* rutile magnesium difluoride in P4_2/mnm, at 6 gigapascals: PBE+D3(BJ) volume 10 Å³/atom [experiment: MgF2 (P42/mnm) at ambient pressure: volume = 10.88 Å³/atom (diffraction)]